## tetragonal AgAl4Co2Ru (#139)
PET-OMat-S (machine-learned potential) results
isotropic shear modulus μ (Hill approximation): 80.74 GPa
Young's modulus (Voigt–Reuss–Hill average): 207.1 GPa
elastic stiffness c11: 264.5 GPa
elastic stiffness c12: 88.23 GPa
elastic stiffness c13: 130.9 GPa
elastic stiffness c33: 202.7 GPa

## rhombohedral Bi2CaLi2Na2 (#166)
PBEsol results
isotropic shear modulus μ (Hill approximation): 18.85 GPa
Young's modulus (Voigt–Reuss–Hill average): 45.53 GPa
elastic stiffness c11: 57.30 GPa
elastic stiffness c12: 11.64 GPa
elastic stiffness c13: 13.90 GPa

## triclinic AsBaP2 (#2)
PBEsol results
isotropic shear modulus μ (Hill approximation): 24.17 GPa
Young's modulus (Voigt–Reuss–Hill average): 61.45 GPa
ν_VRH: 0.271
longitudinal sound speed in the polycrystalline material: 4.097 km/s
polycrystalline shear wave velocity: 2.296 km/s

## TaFe2 (Fd-3m)
PET-OMat-S (machine-learned potential) results
isotropic shear modulus μ (Hill approximation): 70.86 GPa
Young's modulus (Voigt–Reuss–Hill average): 178.1 GPa
elastic stiffness c11: 205.9 GPa
elastic stiffness c12: 80.07 GPa
elastic stiffness c44: 76.71 GPa
ν_VRH: 0.257
experiment: TaFe2 (P63/mmc): Young's modulus 282 GPa (nanoindentation)

## Ru2NiSn3 (Cmmm), on the lattice of Fe2NiSn3
PET-OMat-S (machine-learned potential) results
isotropic shear modulus μ (Hill approximation): 58.77 GPa
Young's modulus (Voigt–Reuss–Hill average): 159.0 GPa
ν_VRH: 0.352
longitudinal sound speed in the polycrystalline material: 5.176 km/s
polycrystalline shear wave velocity: 2.471 km/s
Debye temperature ΘD from the average sound velocity: 317.3 K

## monoclinic CoCu5 (#10)
SevenNet-l3i5 (machine-learned potential) results
isotropic shear modulus μ (Hill approximation): 54.20 GPa
Young's modulus (Voigt–Reuss–Hill average): 147.8 GPa
ν_VRH: 0.364
longitudinal sound speed in the polycrystalline material: 5.313 km/s
polycrystalline shear wave velocity: 2.458 km/s
Debye temperature ΘD from the average sound velocity: 363.9 K

## orthorhombic Be2Cd3SSe4 (#44)
r2SCAN results
isotropic shear modulus μ (Hill approximation): 25.22 GPa
Young's modulus (Voigt–Reuss–Hill average): 66.42 GPa
ν_VRH: 0.317
longitudinal sound speed in the polycrystalline material: 4.303 km/s
polycrystalline shear wave velocity: 2.228 km/s

## rhombohedral BiFeGa2O6 (#146)
HSE06 results
remark: not the ground state
isotropic shear modulus μ (Hill approximation): 70.30 GPa
Young's modulus (Voigt–Reuss–Hill average): 185.4 GPa
elastic stiffness c11: 308.1 GPa
elastic stiffness c12: 154.4 GPa
elastic stiffness c13: 95.81 GPa
elastic stiffness c33: 248.1 GPa

## orthorhombic Al4Cu2Rh (#65)
MACE-MPA-0 (machine-learned potential) results
isotropic shear modulus μ (Hill approximation): 72.38 GPa
Young's modulus (Voigt–Reuss–Hill average): 184.8 GPa
ν_VRH: 0.277
longitudinal sound speed in the polycrystalline material: 6.518 km/s
polycrystalline shear wave velocity: 3.620 km/s
Debye temperature ΘD from the average sound velocity: 492.1 K

## monoclinic InIrS4 (#10), at the lattice parameters of IrAuS4
PBEsol results
isotropic shear modulus μ (Hill approximation): 27.85 GPa
Young's modulus (Voigt–Reuss–Hill average): 70.56 GPa
ν_VRH: 0.267
longitudinal sound speed in the polycrystalline material: 3.640 km/s
polycrystalline shear wave velocity: 2.053 km/s
Debye temperature ΘD from the average sound velocity: 258.3 K

## NiAl2Se4 (C2/m)
SevenNet-l3i5 (machine-learned potential) results
remark: not the ground state
isotropic shear modulus μ (Hill approximation): 20.39 GPa
Young's modulus (Voigt–Reuss–Hill average): 56.23 GPa
ν_VRH: 0.379
longitudinal sound speed in the polycrystalline material: 4.437 km/s
polycrystalline shear wave velocity: 1.961 km/s
Debye temperature ΘD from the average sound velocity: 246.2 K

## orthorhombic CoFeMnPt (#44)
MACE-MPA-0 (machine-learned potential) results
isotropic shear modulus μ (Hill approximation): 84.25 GPa
Young's modulus (Voigt–Reuss–Hill average): 217.6 GPa
ω_max(Γ) of the simulation cell: 250.3 cm-1
ν_VRH: 0.291
longitudinal sound speed in the polycrystalline material: 4.947 km/s
polycrystalline shear wave velocity: 2.686 km/s

## Ti3TaCd2C2 (P3m1), on the lattice of Ti3TaIn2C2
PET-MAD-S 1.6 (machine-learned potential) results
isotropic shear modulus μ (Hill approximation): 74.55 GPa
Young's modulus (Voigt–Reuss–Hill average): 187.6 GPa
elastic stiffness c11: 232.3 GPa
elastic stiffness c12: 67.02 GPa
elastic stiffness c13: 80.69 GPa
elastic stiffness c33: 243.5 GPa

## rhombohedral Fe8MgTi3 (#160)
MACE-MPA-0 (machine-learned potential) results
isotropic shear modulus μ (Hill approximation): 75.10 GPa
Young's modulus (Voigt–Reuss–Hill average): 193.6 GPa
elastic stiffness c11: 261.4 GPa
elastic stiffness c12: 102.5 GPa
elastic stiffness c13: 94.80 GPa
elastic stiffness c33: 267.6 GPa

## rhombohedral Ag6Co (#148)
EAM (force field) results
isotropic shear modulus μ (Hill approximation): 37.36 GPa
Young's modulus (Voigt–Reuss–Hill average): 101.1 GPa
elastic stiffness c11: 179.6 GPa
elastic stiffness c12: 90.38 GPa
elastic stiffness c13: 76.80 GPa
elastic stiffness c33: 188.9 GPa

## orthorhombic Sb2SnSr2 (#71)
PET-OMAD-S (machine-learned potential) results
isotropic shear modulus μ (Hill approximation): 22.42 GPa
Young's modulus (Voigt–Reuss–Hill average): 56.69 GPa
ν_VRH: 0.265
longitudinal sound speed in the polycrystalline material: 3.510 km/s
polycrystalline shear wave velocity: 1.986 km/s
Debye temperature ΘD from the average sound velocity: 208.4 K